Calculations on SiGe in P-3m1 with AM05 yield a volume per atom of 21.6 Å3/atom.

With PET-OMAD-S (machine-learned potential), we obtain for F6HfLi2 in P-31m a compression modulus of 60 GPa.

Calculations on Cd5ZnS3Se3 in P3m1 (-1.5% biaxial strain in the (10-10) plane) with HSE06@PBE yield a calculated minimum vertical band gap of 1.522 eV.

With HISS+SOC, we obtain for C4H6AuF6N2P in Pa-3 (+2% uniaxial strain along [110], other dimensions held) (remark: doubtful: the cells may differ in a second way, such as a distortion that only some of them made, so their differences needn't come from the stated change) a calculated VBM–CBM gap of 6.07 eV.

With MACE-MPA-0 (machine-learned potential), we obtain for GaNTi3 in Cmcm a volume per atom of 13.8 Å3/atom.

With HSE06, we obtain for L12 AgPt3 (remark: doubtful) a D(E) averaged from about 0.2 eV below to about 0.2 eV above EF of 0.545 states/eV per atom.

Calculations on As2BaMn2 in I4/mmm (-2% biaxial strain in the (100) plane) with PBEsol yield a D(E) averaged from about 0.2 eV below to about 0.2 eV above EF of 0.271 states/eV per atom, a maximum local spin moment of 3.120 Bohr magnetons, a strain energy of 6.339 meV atom⁻¹ and an average in-plane stress (σxx + σyy)/2 (tensile > 0) of -2.362 GPa. Experiment gives As2BaMn2 (I4/mmm) an ordered moment of 3.88 μB (for Mn, at 10 K, by neutron diffraction, on a powder).

Calculations on La3Ni2Sn7 in Cmmm (-0.8% uniaxial strain along [010]) with PBEsol (remark: doubtful) yield a strain energy of 0.620 meV atom⁻¹.

With HSE06, we obtain for Co2FeNi6 in C2/m an E_f of -0.16 eV atom⁻¹.

Calculations on BaCdLaSrTe4 in Imma (Imma order with 50% unlike pairs) with SG4 (remark: doubtful: it includes the strain energy of another functional's geometry) yield a total energy with respect to the P2/m-ordered phase of 1.631 meV atom⁻¹.

Calculations on Al2Ga2Se3Te3 in P2/m with r2SCAN+D3(BJ) yield a D(E) averaged from about 0.2 eV below to about 0.2 eV above EF of 0.241 states/eV per atom.

With r2SCAN, we obtain for BaRuN3 in Pmc21 a lattice parameter a of 4.042 Å, a lattice parameter b of 7.480 Å, a lattice constant c of 6.042 Å, a ρ of 5.098 g/cm3, a mean NN distance of 1.772 Å and a shortest Ru nearest-neighbor distance of 1.824 Å.

Calculations on TiNb2Ga3 in Cmmm with MACE-MPA-0 (machine-learned potential) (remark: without LO-TO splitting) yield a maximum zone-center phonon frequency (no LO-TO splitting) of 235 cm-1.

Calculations on Ag2HgSSnTe3 in Cc with WC (remark: doubtful: it includes the strain energy of another functional's geometry) yield an E_f of -0.09 eV atom⁻¹.

With PBEsol, we obtain for AlCo3Ti2 in Cmmm a D(E) averaged from about 0.2 eV below to about 0.2 eV above EF of 0.735 states/eV per atom, a spin polarization near the Fermi level of 21.87 % and a maximum local spin moment of 0.637 Bohr magnetons.

Calculations on AlNiTi6 in Pm-3 with HSE06 yield a D(E) averaged from about 0.2 eV below to about 0.2 eV above EF of 0.771 states/eV per atom.

Calculations on ordered Si0.5Ge0.25Sn0.25 in Pmm2 with B3PW91 yield a calculated minimum vertical band gap of 1.395 eV.

With r2SCAN, we obtain for CSY2 in R-3m an E_f of -1.60 eV atom⁻¹.

With r2SCAN, we obtain for CoGa2Zr in Cmcm an E_f of -0.53 eV atom⁻¹.

With revTPSS, we obtain for Ag9Au2Mn in P4/mmm (on the lattice of MnPd9Au2) a D(E) averaged from about 0.4 eV below to about 0.4 eV above EF of 0.322 states/eV per atom, a spin polarization near the Fermi level of -31.00 % and a maximum local spin moment of 3.933 Bohr magnetons.

Calculations on Al2FeLa3O9 in Cmmm with AM05 yield a magnetic moment per atom of 0.28 μB per atom.

With r2SCAN, we obtain for ordered Zr0.5Ti0.5O2 in P2/c (-2% biaxial strain in the (010) plane) a calculated minimum vertical band gap of 3.894 eV. As measured, unstrained Zr0.5Ti0.5O2 (alloy, Pbcn) has a band gap of 3.65 eV (diffuse reflectance at room temperature).

Calculations on CdBe3S3Te in R3m with PBEsol yield a ρ of 4.074 g/cm3, a mean NN distance of 2.223 Å, a lattice parameter a of 7.511 Å, a lattice constant c of 9.090 Å and a mean bond length between the Be site and its 4 nearest neighbours of 2.232 Å.

Calculations on S2Se5TeZr4 in P3m1 (-0.5% biaxial strain in the (0001) plane) with rev-vdW-DF2 yield a calculated VBM–CBM gap of 0.00 eV.